DFT results

ZrVNi4(100) slab (C2/m), 15.5-Å-thick slab / PET-OMat-S (machine-learned potential) / surface energy 2.04 J/m²
HfZrVTiO8 (Pm) / MACE-MPA-0 (machine-learned potential) / transverse speed of sound in a polycrystal 2.292 km/s / elastic Debye temperature 288.4 K
ReFe3 (P63/mmc) / DFT-PBE (remark: doubtful: it includes the strain energy of another functional's geometry) / formation energy 0.01 eV per atom
HfZrCN (P3m1), neutral C-on-N antisite (C_N), vs. pure elements, 36 atoms/cell / DFT (r2SCAN) / formation energy 2.17 eV
Si2GeSn (Pmm2), neutral Ge vacancy (V_Ge), 32-atom host supercell / DFT-PBEsol / mean outward shift of the defect site's first shell of neighbours -0.291 Å / largest shift of a host atom 0.514 Å
Pb3C2Ge (P3m1) / PBE+D3(BJ) / density of states within about 0.4 eV of the Fermi level 0.249 states/eV per atom
SnO (Pmn21), 2D slab, 3 monolayers / r2SCAN+rVV10 / ionization energy 5.31 eV; vs measured: SnO (P4/nmm): ionisation energy = 4.65 eV (film, p-type, measured in air, photoelectron spectroscopy in air)
Cd3ZnTe4 (Amm2), neutral Zn vacancy (V_Zn), 32-atom host supercell / DFT-PBEsol / computed widest gap near the Fermi level 0.823 eV / computed gap between filled and empty levels 0.000 eV
WSeTe (Cm), Nb-on-W substitution (Nb_W) (next to 1 Se and 5 Te), 1-in-8 replacement / PET-MAD-S 1.6+D3(BJ) (machine-learned potential) / substitution energy -1.45 eV
B-type Sc2O3 (C2/m), neutral O vacancy (site 4 of 5), 30-atom cell / hybrid DFT (HSE06) / computed widest gap near the Fermi level 2.935 eV / computed gap between filled and empty levels 1.960 eV; vs measured: undoped Sc2O3 (Ia-3): band gap = 6.0 eV (approximate)
löllingite-type RuAs2, neutral N interstitial (N_i), 24-atom host supercell / DFT (r2SCAN) / largest shift of a host atom 0.260 Å
KBr (R-3m), Se-on-Br substitution (Se_Br), biaxial ε∥ = -2.4% on (111), doping level 1/16 / DFT-PBE / net spin moment of the cell 1 μB / largest spin moment on one atom 0.347 μB
HfSe2 (P63/mmc) / DFT (LDA) (remark: doubtful) / density of states within about 0.2 eV of the Fermi level 0.192 states/eV per atom
ZnTe (F-43m), (110) surface, 8.6 Å film / RPBE / electron affinity 2.98 eV; vs measured: ZnTe (F-43m): electron affinity = 3.53 eV
InAlS3 (P63/mmc) / hybrid DFT (HSE06) / computed widest gap near the Fermi level 2.174 eV / computed gap between filled and empty levels 2.174 eV
Cr3Si-type Mo3Si, neutral Si vacancy (V_Si), 32-atom host supercell / DFT (LDA) / density of states within about 0.4 eV of the Fermi level 0.470 states/eV per atom
1T-SnSe2 (P-3m1), sheet, 2 layers / LDA (VWN) / computed band gap 0.51 eV; vs measured: bulk SnSe2 (P-3m1): band gap = 1.2 eV (300 K, optical absorption)
YGaAl2N4(010) slab (C2/m), 6.1-Å-thick slab / DFT (r2SCAN) / electron affinity 2.39 eV
Ta2VCN2(010) slab (Amm2), 8.9-Å-thick slab / DFT (LDA) / mean distance to the nearest neighbour 1.941 Å / distance between the film's outermost nuclei 7.624 Å / shortest distance between two atoms 1.824 Å
Cd6TeS3Se2 (Cm), neutral Cd vacancy (V_Cd) (site 6 of 6), 36-atom host supercell / DFT-PBE (remark: doubtful) / net spin moment of the cell 0.261 μB / largest spin moment on one atom 0.049 μB
WNbS3Te (P3m1), Ta-on-Nb substitution (Ta_Nb), 1-in-4 replacement / PBE+D3(BJ) (remark: doubtful) / density of states within about 0.4 eV of the Fermi level 0.470 states/eV per atom
TiO2-II (Pbcn), (010) surface, 5.6 Å film / hybrid DFT (HSE06) / computed smallest direct gap 4.326 eV; vs measured: bulk TiO2 (anatase, I41/amd): smallest direct gap = 3.98 eV (experiment quoted from earlier work)
cementite-type Pd3P(010) slab, 3.7-Å-thick slab / DFT-PBEsol / density of states within about 0.2 eV of the Fermi level 0.770 states/eV per atom
In3Ga3Se2STe3, sheet / PBEsol+D3(BJ) (remark: doubtful: it includes the strain energy of another functional's geometry) / energy of mixing from InGaSeTe and InGaSTe as such sheets -3.449 meV/atom
HfZrO4(100) slab (Cmmm), 10.3-Å-thick slab / MACE-MPA-0+D3(BJ) (machine-learned potential) / surface energy 1.27 J/m²
GaAlNAs (P3m1), neutral Ga vacancy (4-fold site), 32-atom cell, from the pure elements / DFT-PBE (remark: doubtful: it includes the strain energy of another functional's geometry) / formation energy -0.79 eV
RuO2 (Pa-3), (001) surface, 7.2 Å film / PET-OMat-S (machine-learned potential) / surface energy 1.45 J/m²
TiAlAs (Fdd2) / PET-OMat-S (machine-learned potential) / formation energy -0.54 eV per atom
Ga8Te3Se3S2 (Pm) / DFT (LDA) (remark: doubtful: it includes the strain energy of another functional's geometry) / formation energy -0.45 eV per atom
YSi2TaO8 (I-4m2), neutral Si vacancy (V_Si) (site 2 of 2), vs. pure elements, 36 atoms/cell / DFT-PBE (remark: doubtful: it includes the strain energy of another functional's geometry) / formation energy 10.47 eV
B20 MnSi (P213), (001) surface, 4.5 Å film / DFT-PBE / work function 4.41 eV
HfTa2C3 (P-3m1), W substituting for Hf, 1 in 4 / DFT-PBE / lattice constant a 3.191 Å / lattice constant c 7.800 Å / mean distance from the doped site to its 6 nearest neighbours 2.248 Å / change in volume per atom -1.620 %